DFT results

PBE0-1/3 predicts that a germanium dopant on a boron site (GeB) in orthorhombic LiBH4 (space group Ama2) (1 out of 8) has a calculated widest DOS gap near the Fermi level E_F of 3.206 eV, a calculated energy of the lowest unoccupied state relative to the highest occupied state of 2.776 eV, a net μ_spin per cell of 1 Bohr magnetons and a maximum atom-resolved spin moment of 0.174 Bohr magnetons. HSE06 hybrid DFT predicts that a neutral niobium-on-bromine antisite (NbBr) (site 1 of 3) in orthorhombic Nb2Cs5S4Br9 (space group Immm) (calculated in a cell of 40 atoms) has a calculated widest DOS gap near the Fermi level E_F of 1.043 eV, a calculated energy of the lowest unoccupied state relative to the highest occupied state of 1.043 eV and a net μ_spin per cell of 6 Bohr magnetons. M05 gives a selenium dopant on a sulfur site (SeS) in hexagonal Zn3STe2 (space group P6_3mc) (1 out of 8) a calculated widest DOS gap near the Fermi level E_F of 2.137 eV and a calculated energy of the lowest unoccupied state relative to the highest occupied state of 2.137 eV. HISS gives monoclinic Zn7S5Te2 (space group Cm) a calculated widest DOS gap near the Fermi level E_F of 2.332 eV and a calculated energy of the lowest unoccupied state relative to the highest occupied state of 2.332 eV. DSH predicts that a neutral iodine-on-calcium antisite (ICa) (next to 2 Bi, 2 I and 2 Te) in tetragonal BiCa4Te2I (space group I4/mmm) (calculated in a cell of 32 atoms) has a calculated widest DOS gap near the Fermi level E_F of 1.410 eV, a net μ_spin per cell of 1 Bohr magnetons and a maximum atom-resolved spin moment of 0.146 Bohr magnetons. HSE06 hybrid DFT predicts that neutral interstitial germanium (Ge_i) in monoclinic Ge2Si9C (space group Cm) (calculated in a cell of 36 atoms) has a calculated widest DOS gap near the Fermi level E_F of 0.350 eV and a calculated energy of the lowest unoccupied state relative to the highest occupied state of 0.350 eV. HSE06 hybrid DFT gives a rhodium dopant on a titanium site (RhTi) in c-TiS2 (1 out of 16) a calculated widest DOS gap near the Fermi level E_F of 0.369 eV and a calculated energy of the lowest unoccupied state relative to the highest occupied state of 0.000 eV. In experiments on undoped TiS2 (C6, P-3m1), the optical gap is 0.7 eV (298 K, Ti1+xS2, x near 0). TM gives a neutral astatine-on-zinc antisite (AtZn) in tetragonal ZnAt2 (space group I-42d) (calculated in a cell of 30 atoms) a calculated widest DOS gap near the Fermi level E_F of 1.102 eV and a calculated energy of the lowest unoccupied state relative to the highest occupied state of 0.557 eV. vdW-DF3-opt2 predicts that a mercury dopant on a copper site (HgCu) in orthorhombic ZrCuNaS3 (space group Cmcm) (1 out of 6) has a calculated widest DOS gap near the Fermi level E_F of 0.688 eV and a calculated energy of the lowest unoccupied state relative to the highest occupied state of 0.000 eV. Experiment gives undoped ZrCuNaS3 (Cmcm) a band gap of 1.4 eV (powder, diffuse reflectance). HSE06 hybrid DFT gives a neutral sodium-on-lithium antisite (NaLi) in trigonal ordered Na0.5Li0.5BeP (space group P-3m1) (calculated in a cell of 54 atoms) a calculated widest DOS gap near the Fermi level E_F of 2.272 eV and a calculated energy of the lowest unoccupied state relative to the highest occupied state of 2.272 eV. HISS predicts that an antimony dopant on a selenium site (SbSe) in tetragonal ordered ZnS0.5Se0.25Te0.25 (space group I-4) (1 out of 5) has a calculated widest DOS gap near the Fermi level E_F of 1.511 eV, a calculated energy of the lowest unoccupied state relative to the highest occupied state of 1.045 eV, a net μ_spin per cell of 1 Bohr magnetons and a maximum atom-resolved spin moment of 0.283 Bohr magnetons. HSE06 hybrid DFT predicts that a molybdenum dopant on an aluminum site (MoAl) in cubic double perovskite TaAlSr2O6 (1 out of 4) has a calculated widest DOS gap near the Fermi level E_F of 2.200 eV, a calculated energy of the lowest unoccupied state relative to the highest occupied state of 1.863 eV, a net μ_spin per cell of 3 Bohr magnetons and a maximum atom-resolved spin moment of 2.297 Bohr magnetons. HSE06+D3(BJ) gives a phosphorus dopant on an oxygen site (PO) in trigonal HgO (space group P3_221) (1 out of 12) a calculated widest DOS gap near the Fermi level E_F of 1.150 eV, a calculated energy of the lowest unoccupied state relative to the highest occupied state of 1.150 eV, a net μ_spin per cell of 1 Bohr magnetons and a maximum atom-resolved spin moment of 0.292 Bohr magnetons. Measurements on undoped HgO (Pnma) find a band gap of 2.2 eV. HSE06 hybrid DFT gives a copper dopant on a magnesium site (CuMg) (site 1 of 3) in monoclinic Sc2Mg3SiO8 (space group Cm) (1 out of 6) a calculated widest DOS gap near the Fermi level E_F of 3.579 eV, a calculated energy of the lowest unoccupied state relative to the highest occupied state of 3.579 eV, a net μ_spin per cell of 1 Bohr magnetons and a maximum atom-resolved spin moment of 0.767 Bohr magnetons. HSE06 hybrid DFT predicts that a zinc dopant on an aluminum site (ZnAl) in orthorhombic AlYGeO5 (space group Pbam) (1 out of 4) has a calculated widest DOS gap near the Fermi level E_F of 3.670 eV, a calculated energy of the lowest unoccupied state relative to the highest occupied state of 1.068 eV, a net μ_spin per cell of 1 Bohr magnetons and a maximum atom-resolved spin moment of 0.329 Bohr magnetons. PBEsol0 gives the neutral selenium vacancy (VSe) (site 6 of 6) in triclinic BiSb5Se6Te3 (space group P1) (calculated in a cell of 30 atoms) a calculated widest DOS gap near the Fermi level E_F of 0.994 eV and a calculated energy of the lowest unoccupied state relative to the highest occupied state of 0.994 eV. HSE06 hybrid DFT gives a palladium dopant on a nickel site (PdNi) in tetragonal NiCa2N2 (space group I4/mmm) (1 out of 6) (remark: doubtful: a hybrid seldom loses a moment, so this one has probably kept a false state from its start) a calculated widest DOS gap near the Fermi level E_F of 1.656 eV, a calculated energy of the lowest unoccupied state relative to the highest occupied state of 1.656 eV, a net μ_spin per cell of 0.000 Bohr magnetons and a maximum atom-resolved spin moment of 1.337 Bohr magnetons. HISS gives trigonal Zn3S2Te (space group P3m1) a calculated widest DOS gap near the Fermi level E_F of 1.629 eV and a calculated energy of the lowest unoccupied state relative to the highest occupied state of 1.629 eV. r2SCAN meta-GGA gives a neutral Sc vacancy in RbScTe2 (space group P63/mmc) (32-atom cell) (remark: doubtful: the moment doesn't fit the electron count, so bands are partly filled on this k-mesh) a calculated widest DOS gap near the Fermi level E_F of 0.866 eV and a calculated energy of the lowest unoccupied state relative to the highest occupied state of 0.000 eV. DFT (PBEsol) gives the neutral selenium vacancy (VSe) (site 3 of 3) in monoclinic Pb3Se2Te (space group P2/m) (calculated in a cell of 24 atoms) a calculated widest DOS gap near the Fermi level E_F of 0.263 eV and a calculated energy of the lowest unoccupied state relative to the highest occupied state of 0.000 eV. HSE06 hybrid DFT gives the neutral cadmium vacancy (VCd) (site 6 of 6) in triclinic CdS (space group P1) (calculated in a cell of 36 atoms) a calculated widest DOS gap near the Fermi level E_F of 1.800 eV and a calculated energy of the lowest unoccupied state relative to the highest occupied state of 0.000 eV. Experiment gives undoped CdS (wurtzite, P63mc) a band gap of 2.45 eV. HSE06 hybrid DFT predicts that a neutral F interstitial in Mg3CdZn2O6 (space group C222) (24-atom cell) has a calculated widest DOS gap near the Fermi level E_F of 2.708 eV, a calculated energy of the lowest unoccupied state relative to the highest occupied state of 0.343 eV, a net μ_spin per cell of 1 Bohr magnetons and a maximum atom-resolved spin moment of 0.482 Bohr magnetons. HSE06 hybrid DFT gives a hafnium dopant on a tantalum site (HfTa) in cubic CoTaSi (space group F-43m) (1 out of 8) a calculated widest DOS gap near the Fermi level E_F of 1.687 eV and a calculated energy of the lowest unoccupied state relative to the highest occupied state of 0.000 eV. DFT-LDA predicts that monoclinic Ga4ZnGeN6 (space group Cm) has a calculated widest DOS gap near the Fermi level E_F of 1.364 eV and a calculated energy of the lowest unoccupied state relative to the highest occupied state of 1.364 eV. DFT (PBEsol) predicts that a germanium dopant on a zinc site (GeZn) (site 1 of 8) in trigonal ZnS (space group P3m1) (1 out of 24) has a calculated widest DOS gap near the Fermi level E_F of 1.246 eV and a calculated energy of the lowest unoccupied state relative to the highest occupied state of 1.246 eV. As measured, undoped ZnS (zincblende, F-43m) has a band gap of 3.68 eV (300 K). r2SCAN meta-GGA gives a gold dopant on a tungsten site (AuW) in tetragonal WO3 (space group P4/nmm) (1 out of 8) a calculated widest DOS gap near the Fermi level E_F of 0.414 eV and a calculated energy of the lowest unoccupied state relative to the highest occupied state of 0.000 eV. As measured, undoped WO3 (γ, monoclinic I) has a band gap of 2.6 eV (298 K). GW (G0W0@r2SCAN) predicts that a neutral H interstitial in TlGeSbBr6 (space group P312) (27-atom cell) has a calculated widest DOS gap near the Fermi level E_F of 3.139 eV and a calculated energy of the lowest unoccupied state relative to the highest occupied state of 3.139 eV. HSE06 hybrid DFT predicts that the neutral oxygen vacancy (VO) in trigonal NiNaO6I (space group P312) (calculated in a cell of 27 atoms) has a calculated widest DOS gap near the Fermi level E_F of 1.368 eV and a calculated energy of the lowest unoccupied state relative to the highest occupied state of 1.368 eV. HSE06 hybrid DFT gives a palladium dopant on a tungsten site (PdW) in orthorhombic WBa2O5 (space group Pnma) (1 out of 4) a calculated widest DOS gap near the Fermi level E_F of 1.648 eV, a calculated energy of the lowest unoccupied state relative to the highest occupied state of 0.729 eV, a net μ_spin per cell of 2 Bohr magnetons and a maximum atom-resolved spin moment of 0.755 Bohr magnetons. Measurements on undoped WBa2O5 (Pnma) find a band gap of 3.9 eV (powder, UV-vis diffuse reflectance). HSE06 hybrid DFT predicts that the neutral hydrogen vacancy (VH) in trigonal BiGaRbH (space group P3m1) (calculated in a cell of 36 atoms) (remark: doubtful: the moment doesn't fit the electron count, so bands are partly filled on this k-mesh) has a calculated widest DOS gap near the Fermi level E_F of 0.202 eV, a calculated energy of the lowest unoccupied state relative to the highest occupied state of 0.000 eV, a net μ_spin per cell of 0.750 Bohr magnetons and a maximum atom-resolved spin moment of 0.146 Bohr magnetons. HSE06 hybrid DFT gives anatase (TiO2) a calculated widest DOS gap near the Fermi level E_F of 3.656 eV and a calculated energy of the lowest unoccupied state relative to the highest occupied state of 3.656 eV. In experiments on it, the optical gap is 3.2 eV (the edge, not the first allowed direct transition, at room temperature, by optical absorption). HSE06 hybrid DFT gives a neutral calcium-on-cadmium antisite (CaCd) in trigonal CaH2CdO2Cl2 (space group P3m1) (calculated in a cell of 32 atoms) a calculated widest DOS gap near the Fermi level E_F of 5.112 eV and a calculated energy of the lowest unoccupied state relative to the highest occupied state of 5.112 eV.